{"compound": "ordered Cd0.5Zn0.5Te", "space_group": "P3m1, trigonal", "system": "(11-20)-oriented surface, film thickness 8.8 Å", "method": "PBEsol", "surface energy per unit area [J/m^2]": 0.23}
{"compound": "Sn2CGe", "space_group": "Cm, monoclinic", "system": "gallium-on-tin substitution (next to 1 C), 1 of 18 replaced", "method": "PBE", "energy of substitution [eV]": -0.64}
{"compound": "m-lanthanum orthoniobate", "method": "PBEsol", "a [Å]": 7.246, "lattice parameter b [Å]": 11.42, "unit cell dimension c [Å]": 5.156, "ρ [g cm⁻³]": 6.030, "mean nearest-neighbour distance [Å]": 1.973, "lattice angle β of the conventional cell [degrees]": 130.2, "experimental value": "a = 5.558, b = 11.529, c = 5.201 Å (monoclinic fergusonite, 300 K, I2/a setting, powder XRD, on the paper's own axes), density = 5.906 g/cm³ (monoclinic, powder, X-ray density, XRD unit cell)"}
{"compound": "Sb2Se2S", "system": "sheet", "method": "PBEsol+D3(BJ)", "remark": "doubtful", "IP [eV]": 5.46}
{"compound": "ordered PtGe0.5Si0.5", "space_group": "Pmn21, orthorhombic", "system": "(100)-oriented surface, film thickness 7.2 Å", "method": "PBE", "WF [eV]": 4.77}
{"compound": "Th4O4Se3S", "space_group": "I4mm, tetragonal", "method": "r²SCAN+D3(BJ)", "remark": "doubtful: it includes the strain energy of another functional's geometry", "excess enthalpy over a mechanical mixture of P4/nmm ThOSe and P4/nmm ThOS [meV/atom]": 7.384}
{"compound": "Rb2PdC2", "space_group": "P-3m1", "system": "(11-20) surface, 10.7 Å film", "method": "LDA", "remark": "doubtful: it includes the strain energy of another functional's geometry", "surface energy per unit area [J/m^2]": 0.35}
{"compound": "BaAlBTiO6", "space_group": "R3, rhombohedral", "method": "PBEsol", "remark": "doubtful: it includes the strain energy of another functional's geometry", "formation energy per atom [eV/atom]": -2.88}